Computed values

anatase TiO2, uniaxial [110] strain of +0.5% by DFT (PBEsol) → V/N 11.3 Å3/atom [experiment: unstrained TiO2 (I41/amd): volume 12.01 Å³/atom (diffraction)]
ZnLiAs (R-3m) by BEEF-vdW → V/N 21.4 Å3/atom
Cu2GeS3 (Imm2), uniaxial [010] strain of -1.5% by r2SCAN meta-GGA → V/N 18.2 Å3/atom
Rh2Ta (Cmcm), (010)-plane biaxial strain: -3.6% by HSE06 hybrid DFT → V/N 14.4 Å3/atom
YInSc2Te2 (P4mm) by AM05 → V/N 25.5 Å3/atom
Cu4BaAs2 (Cmmm) by PET-OMAD-S (machine-learned potential) → V/N 17.9 Å3/atom [experiment: Cu4BaAs2 (R-3m): volume 18.09 Å³/atom (diffraction)]
AuGaSe2 (C2/m) by PET-OMat-S (machine-learned potential) → V/N 24.9 Å3/atom
SnCd2K2Te4 (C2/m) by PET-MAD-S 1.6 (machine-learned potential) → V/N 35.1 Å3/atom